Within DFT-r2SCAN, HgGa2S2Se2 (C2, monoclinic) (+1.5% [100]/[010] shear strain) is found to have an energy relative to the unstrained cell of 0.531 meV/atom and a shear stress of 0.462 GPa.
NaCN (Pnma, orthorhombic) was studied in DFT-HSE06, where its calculated band gap equals 7.57 eV.
Al7NP6 (I-4m2, tetragonal) was studied in DFT-PBEsol, where its static permittivity equals 11.6.
Within evGW@r2SCAN, GaBNAs (P-6m2, hexagonal) (biaxially strained by -1% in the (0001) plane) is found to have a calculated band gap of 0.36 eV.
Sr2CaSbBr3 (P4/mmm, tetragonal) was studied in PET-OMAD-S (machine-learned potential), where its shear modulus (Hill average) equals 17.35 GPa, its Young's modulus (Hill average) equals 43.51 GPa, its elastic constant C11 equals 68.03 GPa, its elastic constant C12 equals 7.47 GPa, its elastic constant C13 equals 8.89 GPa and its elastic constant C33 equals 79.45 GPa.
CsOsF6 (R-3m, rhombohedral) was studied in MACE-MPA-0 (machine-learned potential) (remark: without LO-TO splitting), where its top optical phonon equals 637 cm⁻¹.
Ti3Mo5 (P-4m2, tetragonal) was studied in DFT-r2SCAN, where its volume equals 15.7 Å³ per atom.
MgGa3 (Pm-3m, cubic) was studied in PET-OMAD-S (machine-learned potential), where its longitudinal speed of sound in a polycrystal equals 3.584 km/s, its transverse speed of sound in a polycrystal equals 1.506 km/s and its elastic Debye temperature equals 194.5 K.
Within MACE-MPA-0 (machine-learned potential), ordered W0.2Mo0.8C (P-6m2, hexagonal) is found to have a bulk modulus of 389 GPa.
Within WC, D022 VNi3 (I4/mmm, tetragonal) is found to have a volume of 10.7 Å³ per atom. When it is measured, the volume is 11.14 Å³/atom (diffraction).
Within DFT-PBEsol, In4Se3S2 (C2/m, monoclinic) is found to have a volume of 24.2 Å³ per atom.
Within DFT-PBEsol, ZrWVN2 (Cc, monoclinic) is found to have a lowest optical phonon at the zone centre (negative if imaginary) of 140.4 cm⁻¹, an electron-phonon coupling constant λ of 0.518 and an electrons' mean free path at 300 K of 3.284 nm.